Within PBE, CoNiSi2 (Pmc2_1, no. 26) is found to have a density of states within about 0.2 eV of the Fermi level of 0.344 states/eV per atom.
Within MS2, a (0001) film of Rh (about 11 Å thick, with Pd for the outermost Rh) is found to have a density of states within about 0.2 eV of the Fermi level of 1.851 states/eV per atom.
Within PBEsol, Li5Bi (R32) is found to have a density of states within about 0.2 eV of the Fermi level of 0.395 states/eV per atom.
The (100) surface of WRuO4 (Cmmm) (6.8 Å film) was studied in PBEsol, where its density of states within about 0.2 eV of the Fermi level equals 0.618 states/eV per atom.
the (100) GeMoSi surface (Pmn2_1, no. 31) (6.7 Å slab) was studied in PBE, where its density of states within about 0.2 eV of the Fermi level equals 0.335 states/eV per atom.
the (100) BaSi4Sr surface (I-4m2, no. 119) (4.5 Å slab) was studied in WC, where its density of states within about 0.2 eV of the Fermi level equals 0.532 states/eV per atom.
Within PBEsol, the (10-10) surface of RhCo (P63/mmc) (9.1 Å film) is found to have a density of states within about 0.2 eV of the Fermi level of 1.394 states/eV per atom, a spin polarisation near the Fermi level of -18.50 % and a largest spin moment on one atom of 1.830 μB.
the (11-20) HfMoN2 surface (P-6m2, no. 187) (9.0 Å slab) was studied in PBE, where its density of states within about 0.2 eV of the Fermi level equals 0.546 states/eV per atom.
the (010) CHfN2Ti2 surface (Imm2, no. 44) (8.7 Å slab) was studied in PBEsol, where its density of states within about 0.2 eV of the Fermi level equals 0.301 states/eV per atom.
CoFe (Cmmm, no. 65) was studied in r²SCAN, where its density of states within about 0.2 eV of the Fermi level equals 0.511 states/eV per atom, its mean Fermi velocity equals 5.631 10⁵ m/s, its spin polarisation near the Fermi level equals -49.81 % and its largest spin moment on one atom equals 2.780 μB. Measurements on CoFe (ordered CsCl type, Pm-3m) find an ordered moment of 3.05 μB (for Fe, approximate).
Within optB88-vdW, the (001) ReTe2 surface (Pa-3, no. 205) (9.8 Å slab) is found to have a density of states within about 0.2 eV of the Fermi level of 0.542 states/eV per atom.
the (0001) ReRu3 surface (P6_3/mmc, no. 194) (8.7 Å slab) was studied in PBE, where its density of states within about 0.2 eV of the Fermi level equals 1.236 states/eV per atom.
the (100) Al3CoNi2 surface (Cmmm, no. 65) (8.1 Å slab) was studied in PBEsol, where its density of states within about 0.2 eV of the Fermi level equals 0.442 states/eV per atom.
theta-NTa was studied in r2SCAN+rVV10, where its density of states within about 0.2 eV of the Fermi level equals 0.029 states/eV per atom.
Within PBEsol, a (100) surface slab of CNb2 (film thickness ~11 Å) is found to have a density of states within about 0.2 eV of the Fermi level of 0.728 states/eV per atom.
A sheet of NbSSe (R3m) (2 layers) was studied in PBE+D3(BJ), where its density of states within about 0.2 eV of the Fermi level equals 0.894 states/eV per atom.
The (100) surface of TiNiSi2 (Pmn21) (3.8 Å film) was studied in LDA, where its density of states within about 0.2 eV of the Fermi level equals 0.615 states/eV per atom.
Within PBEsol, NbRu2Ti (P4/mmm, no. 123) is found to have a density of states within about 0.2 eV of the Fermi level of 0.753 states/eV per atom, a mean Fermi velocity of 3.534 10⁵ m/s, a shear modulus (Hill average) of 92.43 GPa, a Young's modulus (Hill average) of 246.4 GPa, an elastic constant C11 of 385.3 GPa and an elastic constant C12 of 159.8 GPa.
The (110) surface of Pt (Fm-3m) (20.8 Å film) was studied in PBEsol, where its density of states within about 0.2 eV of the Fermi level equals 1.784 states/eV per atom.
Within revPBE, the (11-20) GaIn2SeTe2 surface (P3m1, no. 156) (4.2 Å slab) is found to have a density of states within about 0.2 eV of the Fermi level of 0.289 states/eV per atom.
AuSe (C2/m, no. 12) was studied in LDA, where its density of states within about 0.2 eV of the Fermi level equals 0.230 states/eV per atom and its mean Fermi velocity equals 5.842 10⁵ m/s.
FeNi3 (Pmmn, no. 59) was studied in r²SCAN, where its density of states within about 0.2 eV of the Fermi level equals 0.696 states/eV per atom, its spin polarisation near the Fermi level equals -62.29 % and its largest spin moment on one atom equals 3.048 μB. In experiments on FeNi3 (Pm-3m), the ordered moment is 2.97 μB (for Fe, neutron diffraction).
Within LDA, the (001) surface of AgCuSn (I4/mmm) (6.3 Å film) is found to have a density of states within about 0.2 eV of the Fermi level of 0.222 states/eV per atom.
Within r²SCAN, a two-dimensional crystal of TaTe4W (Cm, no. 8) (layer count 2) is found to have a density of states within about 0.2 eV of the Fermi level of 0.468 states/eV per atom.